Calculated properties

formula; space group; case; functional; result; experiment
K4TeSe; P4/mmm; -; r2SCAN+rVV10; B_0 17 GPa; -
ZrNi4Cd; F-43m; -; r2SCAN; net magnetic moment μ 0.0 μB/atom; -
PbScS2; R-3m; -; r2SCAN; "mass density 5.71 g/cc; signed distance to the hull of all other phases (positive above) 105 meV per atom; cohesive energy 4.63 eV/atom; total DOS at the Fermi energy 0.20 per eV per atom"; -
PbMo3O6(PO4)2; P2_1/m; -; r2SCAN+U; "mass density 4.86 g/cc; signed distance to the hull of all other phases (positive above) 5 meV per atom"; -
Rb2GeBr4; P2_1/m; -; r2SCAN; "hole self-trapping energy 0.93 eV; hole polaron level depth (ε_pol − E_VBM) 2.17 eV"; -
InTaN2; Pna2_1; -; r2SCAN; E_form -0.6 eV/atom; -
KSr3Ir2Ta2O12; Pn-3; neutral O vacancy; r2SCAN; M_tot(with vacancy) − M_tot(pristine) -0.10 μB; -
Li4In6Se11; C2; -; r2SCAN+rVV10; net magnetic moment μ 0.0 μB/atom; -
CdZnSeS; Pna21; -; HSE06; theoretical energy band gap 2.3 eV; Cd0.5Zn0.5S0.5Se0.5 (wurtzite, P63mc): band gap = 2.45 eV (film, 300 K, optical transmission)
BeGa2SnP4; I-4; -; r2SCAN; net magnetic moment μ 0.0 μB/atom; -
wurtzite-derived ZnTiN2; -; point defect Al_Ti; derived from HSE06, and from the study of a defect (r2SCAN, against HSE06's band edges); energy distance of the dopant acceptor level from the valence or conduction band edge, whichever is closer 0.38 eV; -
NaBa31Ti7PN32; P1; -; r2SCANh; "mass density 5.63 g/cc; signed distance to the hull of all other phases (positive above) 55 meV per atom"; -